Simulation summary

Crystal	Space group	Case	measured	Theory	Remark	Result
V3W2	R-3m, No. 166	-	-	RPA@r2SCAN	-	formation energy 0.0 eV per atom
TiPdSi2	P4/mmm, No. 123	under biaxial strain of +1% in the (001) plane	-	r2SCAN	-	strain normal to the (001) plane -1.071 %
C10H10Br2N2	P-1	at 1 GPa	-	rVV10	-	electron effective mass 2.06 electron masses
Ba2TiSnO6	P4/mmm, No. 123	sheared by +5.4% between the [001] and [110] axes	-	PBEsol+U	-	calculated band gap 2.4 eV
hafnium diselenide (HfSe2)	R-3m, No. 166	-	HfSe2 (P-3m1): band gap 1.13 eV (n-type)	HSE06+D3	doubtful: two programs disagree under rev-vdW-DF2	calculated band gap 1.1 eV
Ga4BPAs4	Imm2, No. 44	-	-	r2SCAN	-	calculated band gap 0.5 eV
mercurous iodide (HgI)	I4/mmm, No. 139	at a pressure of 1 GPa	HgI (I4/mmm): band gap 2.37 eV (at 300 K, by optical absorption, on a single crystal)	evGW@r2SCAN	-	calculated band gap 2.7 eV
Bi12ZrO20	I23	-	-	PBEsol	-	calculated smallest direct gap 2.581 eV
Hf4Mn	Ibam, No. 72	-	-	PBEsol	-	formation energy 0.0 eV per atom
MgCdTe2	P4/mmm	-	-	LDA	-	elastic constant C13 34.96 GPa; elastic constant C33 102.8 GPa; elastic constant C44 23.27 GPa; Poisson's ratio (Hill average) 0.296; longitudinal speed of sound in a polycrystal 3.855 km/s; transverse speed of sound in a polycrystal 2.074 km/s
trimanganese silicide (Mn3Si)	Pm-3m, No. 221	in the Mn3Ge lattice	-	r2SCAN	-	magnetic moment 2.3 μB per atom
Ge3AsO4F3	R3, No. 146	at a pressure of 8 GPa	-	MACE-MPA-0 (machine-learned potential)	-	volume 14 Å³ per atom
sulfur (S)	I4/mmm, No. 139	at a pressure of 2 GPa	-	r2SCAN+D3(BJ)	-	density of states within about 0.2 eV of the Fermi level 0.297 states/eV per atom; mean Fermi velocity 9.576 10⁵ m/s
Pb3STe2	Immm, No. 71	-	-	mTASK	doubtful	hole mass (harmonic mean over directions) 0.148 m_e
Ta2W3Mo2	R-3m, No. 166	-	-	PET-MAD-S 1.6 (machine-learned potential)	-	lowest optical phonon at the zone centre (negative if imaginary) 116.5 cm⁻¹
WPd12	Im-3, No. 204	-	-	PBEsol	-	lattice constant a 7.328 Å; density 12.33 g/cm³; mean distance to the nearest neighbour 2.627 Å